DFT results

tetragonal Al3NiCoIr in P4mm was studied in DFT (PBEsol), where its average volume per atom equals 12.2 Å³/atom. Within DFT (r2SCAN), tetragonal ordered Sr0.5Ca0.5NbO3 in P4/mmm is found to have an average volume per atom of 13.0 Å³/atom. Within DFT (PBE), Sm3NiSi2 in Pnma is found to have an average volume per atom of 23.2 Å³/atom. monoclinic CoPt3GeSi3 in Pm (under 5 GPa pressure) was studied in DFT (PBEsol), where its average volume per atom equals 13.9 Å³/atom. Within DFT (PBE), orthorhombic LiSbO2 in Pmma (+3% biaxial strain parallel to (001)) is found to have an average volume per atom of 14.7 Å³/atom. Within DFT (PBEsol), BaMoS4 in I41/a is found to have an average volume per atom of 27.2 Å³/atom. NiAs-type molybdenum mononitride in P6_3/mmc (under uniaxial strain of -3% in the [0001] direction) was studied in DFT (PBE), where its average volume per atom equals 9.9 Å³/atom. As measured, unstrained MoN (P63mc) has a volume of 10.01 Å³/atom (diffraction). tetragonal AlSn2 in I4/mmm (under uniaxial strain of -4.5% in the [110] direction) was studied in SevenNet-l3i5 (machine-learned potential), where its average volume per atom equals 24.2 Å³/atom.